First-principles data

SrTl (space group Pm3̄m); vdW-DF-cx; volume per atom: 32.9 A^3/atom; vs expt.: volume = 32.92 Å³/atom (diffraction)
TiSi₂C₃ (space group I4̄m2), under biaxial strain of +2% in the (001) plane; PBE; frequency of the lowest Γ-point optical mode (negative values denote imaginary frequencies): 221.2 cm⁻¹
InGa₃Al₂N₆ (space group P3m1); PBEsol; volume per atom: 11.7 A^3/atom
SrCaPt₃O₈ (space group R3m), -1.6% axial strain in the [112̄0] direction; PBE (remark: doubtful: the k-points may have missed a band edge, or a crossing of bands); average electron effective mass: 2.24 mₑ
HfPtSe₄ (space group C2/m), under biaxial strain of -0.5% in the (100) plane; r²SCAN+D3(BJ); largest Se–ligand distance in the first coordination shell: 2.661 angstrom; (100) out-of-plane strain: 0.400 %
GeZrTi2O8 (space group Imm2); PBE; formation energy: -2.71 eV/atom
BaSrTi2O6 (space group R3m), +2% biaxial strain in the (0001) plane; PBEsol; (0001) out-of-plane strain: -0.726 %
B2 MgLa (space group Pm-3m), -3% biaxial strain in the (001) plane; PBE; volume per atom: 30.4 A^3/atom; vs expt.: unstrained MgLa (Pm-3m): volume = 31.29 Å³/atom (diffraction)
In₄Se₃S (space group P3m1), [112̄0]–[0001] shear strain: +6.75%; r²SCAN+D3(BJ); average nearest-neighbor distance ⟨d_NN⟩: 2.612 angstrom; shortest bond length from S to its first coordination sphere: 2.548 angstrom; largest S–ligand distance in the first coordination shell: 2.550 angstrom
CsCl-type YRh, under an applied pressure of 4 GPa; r²SCAN (remark: doubtful); density of states within about 0.2 eV of the Fermi energy: 0.481 states/eV per atom; ⟨v_F⟩: 5.324 10⁵ m/s
Rh2O3 (space group R-3c), -0.8% biaxial strain in the (0001) plane; HSE06@PBE; computed E_g (direct): 2.156 eV; vs expt.: unstrained Rh2O3 (III, Pbca): band gap = 1.2 eV
MgZnSi₂O₆ (space group C2/c); SevenNet-l3i5 (machine-learned potential); volume per atom: 11.4 A^3/atom
Cs2Al2SO3 (space group R-3m); PBE; directionally averaged hole effective mass (harmonic mean): 1.878 mₑ
cubic perovskite strontium stannate, +2% [111] uniaxial strain, lateral dimensions fixed; PBE; strain energy per atom: 3.852 meV/atom; uniaxial normal stress (compression negative): 4.701 GPa
hcp nickel, under biaxial strain of +1.5% in the (0001) plane; PBE; density of states within about 0.2 eV of the Fermi energy: 2.040 states/eV per atom; DOS spin polarization near E_F: -83.70 %; largest local magnetic moment (spin contribution): 0.696 μB; vs expt.: unstrained Ni (Fm-3m): ordered moment = 0.6 μB (for Ni, reduced to saturation at 0 K)
HfCrN (space group Cmmm), [100]–[001] shear strain: +3.38%; r²SCAN; computed band gap E_g: 0.00 eV
In4PAs2Sb (space group Pmm2); PBE (remark: doubtful); Debye temperature derived from elastic moduli: 231.1 K
Sn₂SSe (space group Pmm2); PBE; length of lattice vector a: 4.197 angstrom; b: 5.966 angstrom; c-axis lattice parameter: 4.297 angstrom; crystallographic density D_x: 5.378 g/cm^3; average nearest-neighbor distance ⟨d_NN⟩: 2.855 angstrom; shortest bond length from Sn to its first coordination sphere: 2.776 angstrom
NaLiClBr (space group R3m), under an applied pressure of 1.5 GPa; PBE; static relative permittivity: 9.3
Zr₃Si₃N₈ (space group R3); revPBE (remark: doubtful: it includes the strain energy of another functional's geometry); formation energy: -1.10 eV/atom
Ba2CaOsO6 (space group Fm-3m), -0.5% biaxial strain in the (111) plane; WC (remark: not the ground state); density of states within about 0.2 eV of the Fermi energy: 0.542 states/eV per atom; DOS spin polarization near E_F: 53.60 %; largest local magnetic moment (spin contribution): 0.872 μB
ThCr2Si2-type LaCo₂Si₂ (space group I4/mmm); r²SCAN (remark: doubtful: it includes the strain energy of another functional's geometry); formation energy: -0.67 eV/atom
SnSi₃ (space group P4̄m2), fixed GeSi₃ cell; PBE; polycrystalline shear modulus in the Voigt-Reuss-Hill approximation: 43.48 GPa; Young's modulus E in the Hill approximation: 115.9 GPa; elastic stiffness constant C11: 183.5 GPa; elastic stiffness constant C12: 69.64 GPa; elastic stiffness constant C13: 94.42 GPa; elastic stiffness constant C33: 155.7 GPa
YScGaN₃ (space group P3m1); PBEsol; computed E_g (direct): 1.207 eV
NbWTe₄ (space group P6̄m2), under biaxial strain of -1% in the (0001) plane; PBEsol; density of states within about 0.2 eV of the Fermi energy: 0.629 states/eV per atom
AuInSn3 (space group Cc), +1% biaxial strain in the (100) plane; revPBE; volume per atom: 27.5 A^3/atom
CdI2-type cobalt(II) bromide, ferromagnetic; LDA; largest local magnetic moment (spin contribution): 2.238 μB; vs expt.: CoBr2 (hexagonal, P-3m1): ordered moment = 2.8 μB (for Co, neutron diffraction)
Ba3ZrPb2O9 (space group P-3m1); PBEsol; volume per atom: 15.3 A^3/atom
Mg₅In₃ (space group P3m1); PET-OMat-S (machine-learned potential); formation energy: -0.02 eV/atom
CsKF₂ (space group P4/mmm); PBE (remark: without LO-TO splitting); highest phonon wavenumber at q = 0 (without LO–TO splitting): 192 cm⁻¹
YGe₂SbTe₅ (space group P3m1), under an applied pressure of 4 GPa; PBE (remark: doubtful); average electron effective mass: 0.17 mₑ
Ta₃SbS₁₀ (space group Pmm2); PBEsol; density of states within about 0.4 eV of the Fermi energy: 0.412 states/eV per atom